First-principles data

Au₄Al₅Ga₃ (P-43m, No. 215) was studied in PBEsol, where its volume equals 18.1 Å³/atom.

Within MACE-MPA-0 (machine-learned potential), RbLaMg2O4 (P4/mmm) is found to have a volume of 16.2 Å³/atom.

Within PBEsol, AlTaO4 (I41md) is found to have a volume of 10.4 Å³/atom. Experiment gives AlTaO4 (C2/m) a volume of 11.73 Å³/atom (diffraction).

BePbAsP (R3m, No. 160) was studied in PET-OMAD-S (machine-learned potential), where its volume equals 21.8 Å³/atom.

Ge₂PBr (Pmn2₁, No. 31) was studied in LDA, where its volume equals 21.7 Å³/atom.

HfTiV₂O₈ (C222, No. 21) was studied in MACE-MPA-0 (machine-learned potential), where its volume equals 12.3 Å³/atom.

Within r²SCAN, TiZrGe₂Si₂ (F222, No. 22) is found to have a volume of 16.2 Å³/atom.

Ta₂CSe (Imm2, No. 44) was studied in PET-OMat-S (machine-learned potential), where its volume equals 14.7 Å³/atom.

CsScBr₂Cl (P4/mmm, No. 123) was studied in PBE, where its volume equals 31.2 Å³/atom.

Within SevenNet-l3i5 (machine-learned potential), Ag₄OF (P2/m, No. 10) is found to have a volume of 15.3 Å³/atom.

Within PBEsol, NaLiTa₂O₆ (R3, No. 146) is found to have a volume of 11.3 Å³/atom.

Within r²SCAN, zircon-type ThGeO₄ is found to have a volume of 14.4 Å³/atom. When ThGeO4 (I41/amd) is measured, the volume is 14.24 Å³/atom (diffraction).

zinc-blende GaBi (F-43m, No. 216) was studied in PBEsol, where its volume equals 31.7 Å³/atom.

Within PET-OMat-S (machine-learned potential), CoAgCu2 (P3m1) is found to have a volume of 13.2 Å³/atom.

In₂Ga₃As₅ (Imm2, No. 44) was studied in MACE-MPA-0 (machine-learned potential), where its volume equals 26.1 Å³/atom.

Within PET-MAD-S 1.6 (machine-learned potential), Rb₂CdI₄ (I4/mmm, No. 139) is found to have a volume of 45.9 Å³/atom.